crystal & space group & case & method & remark & result & measured \\
\hline
GaAl$_3$InSb$_5$ & Cm & - & PBE+D4 & - & cell volume per atom 30.2 Å³/atom & - \\
SnSiO4 & Cmmm & (010) surface, 9.7 Å film & PBE0@PBE & - & electron affinity (EA) 4.75 eV & - \\
HfSnS$_4$ & C2/m & 2D form, 2 layers & PBE+D3(BJ) & - & ionization energy 6.53 eV & - \\
ordered CoGe$_{0.5}$Si$_{0.5}$ & P2$_1$ & (100) face, 8.9 Å film & WC & - & E$_{vac}$ − E$_F$ 4.46 eV & - \\
Ga2LuAlO6 & R3 & - & MACE-MPA-0 (machine-learned potential) & - & shear modulus (VRH average) 77.62 GPa; aggregate Young's modulus Y (VRH) 204.2 GPa; highest zone-center phonon frequency of the computed cell 647.7 1/cm; alloy formation enthalpy from the R3c parent compounds GaAlO$_3$ and GaLuO$_3$ 30.83 meV/atom; isotropic Poisson ratio (VRH) 0.315; longitudinal acoustic velocity (polycrystalline average) 6.456 km s⁻¹ & - \\
InGa$_2$AlO$_6$ & R3 & neutral indium monovacancy ($\mathrm{V_{In}}$), 40-atom cell, from the pure elements & SevenNet-0 (machine-learned potential) & - & ΔE$_f$ 7.29 eV & - \\
SnGeO4 & I41md & - & GGA-PBEsol & - & enthalpy of formation -1.72 eV per atom & - \\
ordered Cd$_{0.5}$Zn$_{0.5}$Te & P3m1 & (11$\bar{2}$0) face, 4.5 Å film & GGA-PBE & - & electron affinity (EA) 3.20 eV & - \\
Li$_2$Ag$_2$Sn$_2$Sb$_3$As & Fmm2 & - & r²SCAN & - & computed E$_g$ 0.00 eV & - \\
Na$_2$Se$_3$ & Cmc2$_1$ & - & GGA-PBEsol & - & frequency of the lowest Γ-point optical mode (negative values denote imaginary frequencies) 27.47 1/cm & - \\
Cs3TaO8 & I-42m & N substituting for O (site 1 of 2), 1 in 16 & GGA-PBEsol & - & total magnetization of the cell 1 μ_B; largest single-site spin moment (m$_{max}$) 0.432 μ_B & - \\
ZrTi2N3 & Immm & (010) surface, 8.8 Å film & GGA-PBE & - & mean NN distance 2.096 Å; separation of the film's two opposite outermost atomic planes 6.642 Å; minimum nearest-neighbour distance 2.023 Å & - \\
HgZnSSe & P3m1 & (11$\bar{2}$0) face, 8.1 Å film & rSCAN & doubtful: it includes the strain energy of another functional's geometry & surface energy per unit area 0.20 J/m² & - \\
spinel ZnIn$_2$O$_4$ & - & - & r²SCAN & - & computed E$_g$ 1.71 eV & - \\
Mg$_2$CdZn$_3$O$_6$ & Cm & - & revPBE+D3(BJ) & doubtful: it includes the strain energy of another functional's geometry & enthalpy of formation -1.70 eV per atom & - \\
K$_2$PtH$_4$ & I4/mmm & (100) face, 11.3 Å film & GGA-PBE & - & ionization energy 4.65 eV & - \\
ordered Zr$_{1.5}$Ti$_{0.5}$N & Amm2 & - & RPBE & - & density of states within about 0.4 eV of the Fermi energy 0.534 states/eV per atom & - \\
monoclinic ZrO2 & P21/c & - & HSE06@PBE & - & computed E$_g$ 5.58 eV & band gap = 5.5 eV \\
ordered Ga$_{0.5}$Al$_{0.5}$Sb & P3m1 & (11$\bar{2}$0) face, 6.6 Å film & PBE0@PBE & - & computed E$_g$ 1.61 eV & - \\
Si$_5$PC$_2$ & P1 & middle pair & LDA & - & density of states within about 0.4 eV of the Fermi energy 0.173 states/eV per atom; binding energy E$_b$ of the defect pair (negative for attraction) -0.121 eV & - \\
L12 HfAl$_3$ & - & (111) face, 21.1 Å film & GGA-PBEsol & - & E$_{vac}$ − E$_F$ 4.43 eV & - \\
ZrNCl & R$\bar{3}$m & 2D form, 1 layer & optB88-vdW & - & electron affinity (EA) 5.10 eV & - \\
α-quartz GeO$_2$ & - & - & rigid-ion Morse (force field) & - & cell volume per atom 16.6 Å³/atom & volume = 13.54 Å³/atom (298 K, diffraction) \\
TiWSi$_4$ & Amm2 & - & PET-OMAD-S (machine-learned potential) & - & enthalpy of formation -0.37 eV per atom & - \\
BeTiB & P$\bar{6}$m2 & (11$\bar{2}$0) face, 4.9 Å film & GGA-PBEsol & - & E$_{vac}$ − E$_F$ 4.35 eV & - \\
SnO2 & I4/m & (100) surface, 5.4 Å film & GGA-PBE & - & mean NN distance 2.053 Å; separation of the film's two opposite outermost atomic planes 4.867 Å; minimum nearest-neighbour distance 2.027 Å & - \\
MoW$_3$S$_4$Te$_4$ & - & 2D form & GGA-PBEsol & doubtful: it includes the strain energy of another functional's geometry & mixing enthalpy ΔH$_{mix}$ with respect to WSTe and MoSTe in the same 2D structure -1.879 meV/atom & - \\
Si$_3$Ge$_2$Sn & P3m1 & neutral germanium monovacancy ($\mathrm{V_{Ge}}$) (site 1 of 2), 24-atom cell & GGA-PBEsol & - & average outward relaxation of the first-neighbor shell around the defect -0.299 Å; maximum host-atom displacement 0.315 Å & - \\
ZnInAlS$_4$ & R3m & - & PET-MAD-S 1.6 (machine-learned potential) & - & bulk elastic modulus 81 GPa & - \\
AlIn$_2$GaO$_6$ & P$\bar{6}$m2 & indium-site zinc ($\mathrm{Zn_{In}}$), 1 in 6 & LDA & doubtful: it includes the strain energy of another functional's geometry & substitution energy 2.39 eV & - \\
Lu2YN3 & Immm & (010) surface, 7.2 Å film & GGA-PBEsol & doubtful: the gap is so narrow that the bands may be crossed or inverted & computed lowest direct bandgap 0.067 eV & - \\
NaCrSe$_2$ & R$\bar{3}$m & (11$\bar{2}$0) face, 7.4 Å film & PBEsol+U & - & magnetic moment per atom 0.75 μ_B/atom & - \\